Computed values

We ran GGA-PBEsol on K3RbS4Tl4 [#156] and found that its transverse speed of sound in a polycrystal is 1.292 km/s and its elastic Debye temperature is 135.9 K. When GaHg2NaS4 [#121] is calculated with MS1, the hole mass (harmonic mean over directions) is 0.398 m_e. We ran r²SCAN+D3(BJ) on HfMoNb2O6 [#146] (constrained to the HfV2MoO6 lattice) (remark: doubtful: the cells may be in different spin or electronic states, so their differences needn't come from the stated change) and found that its density of states within about 0.2 eV of the Fermi level is 0.520 states/eV per atom. We ran PET-OMAD-S (machine-learned potential) on Nb2Zn [#129] and found that its energy of formation is 0.05 eV per atom. When Be2GeP4Sn [#82] (biaxially strained by -1.5% in the (001) plane) is calculated with PET-OMat-S+D3(BJ) (machine-learned potential) (remark: without LO-TO splitting), the top optical phonon is 647 cm⁻¹. We ran rVV10 on LiGeAs [R-3m] and found that its shear modulus (Hill average) is 26.43 GPa, its Young's modulus (Hill average) is 64.66 GPa, its elastic constant C11 is 86.04 GPa, its elastic constant C12 is 30.80 GPa, its elastic constant C13 is 18.85 GPa and its elastic constant C33 is 53.95 GPa. When Zn2Ge2P2SbAs [P1] (+2.4% biaxial strain in the (001) plane, other dimensions held) is calculated with GGA-PBEsol (remark: without LO-TO splitting), the top optical phonon is 339 cm⁻¹. We ran GGA-PBEsol on Al5As4Sb [#82] and found that its static permittivity is 12.1. When Ca2ISb [#166] is calculated with SCAN+rVV10, the energy of formation is -1.49 eV per atom. We ran r²SCAN on BaPt2Zn2 [#139] and found that its density of states within about 0.2 eV of the Fermi level is 0.338 states/eV per atom. We ran LAK on S2TeZn3 [#186] (remark: doubtful: it includes the strain energy of another functional's geometry) and found that its energy of formation is -0.86 eV per atom. We ran GGA-PBEsol on GeSi4Sn3 [#146] and found that its density of states within about 0.2 eV of the Fermi level is 0.297 states/eV per atom, its shear modulus (Hill average) is 31.58 GPa, its Young's modulus (Hill average) is 76.13 GPa, its elastic constant C11 is 81.79 GPa, its elastic constant C12 is 21.87 GPa and its elastic constant C13 is 22.04 GPa. When CdPtRh2 [#65] is calculated with PBEsol+DMFT, the largest lasting moment of a d shell in the paramagnet is 0.143 μB, the largest instantaneous moment of a d shell is 1.214 μB and the mass enhancement of the quasiparticles is 1.197. When AsMoN [#36] is calculated with r²SCAN, the lowest optical phonon at the zone centre (negative if imaginary) is 150.2 cm⁻¹. When As2Cr3O2Sr2 [#119] is calculated with PBEsol+SOC, the density of states within about 0.2 eV of the Fermi level is 0.452 states/eV per atom, the largest spin moment on one atom is 3.147 μB and the largest orbital moment on one atom, in size is 0.040 μB. When As2Cr3O2Sr2 (I4/mmm) is measured, the ordered moment is 3.34 μB (for Cr, neutron powder diffraction). We ran r²SCAN on Y2MgAl [P4/mmm] and found that its resistivity times mean free path, ρλ (in the basal plane) is 23.87 10⁻¹⁶ Ω m² and its resistivity times mean free path, ρλ (along c) is 25.78 10⁻¹⁶ Ω m². We ran PET-OMat-S (machine-learned potential) on KNaSrSn [F-43m] and found that its bulk modulus is 18 GPa. When AuGa2Mg4Pt3 [#5] (biaxially strained by +1% in the (001) plane) is calculated with GGA-PBEsol (remark: without LO-TO splitting), the top optical phonon is 285 cm⁻¹. We ran revTPSS on AgCsS [#129] and found that its energy of formation is -0.59 eV per atom. When V3In [Pm-3n] (at 6 GPa) is calculated with HSE06, the volume is 14.4 Å³ per atom. When Zr2TiS3Se3 [P3m1] is calculated with r²SCAN+rVV10 (remark: doubtful), the mean electron mass is 0.89 electron masses. When CsLaS2 [#166] is calculated with r²SCAN50, the computed band gap is 5.72 eV. We ran rSCAN on AgMnCdAlO4 [I-4] and found that its net moment is 0.62 μB per atom. We ran MACE-MPA-0 (machine-learned potential) on CdTe2Zn [#115] and found that its energy relative to the R3m structure is -7.36 meV/atom. When TaZr2 [#139] is calculated with GGA-PBEsol, the resistivity times mean free path, ρλ (along c) is 5.423 10⁻¹⁶ Ω m². When BaIrSnO6 [P312] is calculated with GGA-PBEsol (remark: not the ground state), the volume is 15.6 Å³ per atom. When AgAl2CuNi4 [#65] is calculated with r²SCAN, the mean distance from Ag to its 12 nearest neighbours is 2.612 Å. We ran PET-OMAD-S (machine-learned potential) on Ag2Ca2SrZn [#12] and found that its energy of formation is -0.23 eV per atom. We ran HSE06 on YFe2Ga2C [P4/mmm] and found that its lowest optical phonon at the zone centre (negative if imaginary) is 130.9 cm⁻¹. We ran optB88-vdW on CuGeZn2 [#25] and found that its volume is 15.6 Å³ per atom. We ran GGA-PBEsol on LaO10Pd4Y3 [#6] (biaxially strained by -1.2% in the (001) plane) and found that its computed smallest direct gap is 1.488 eV. When BaNiP2V [#119] (biaxially strained by +1.6% in the (110) plane) is calculated with SevenNet-0 (machine-learned potential), the volume is 19.7 Å³ per atom.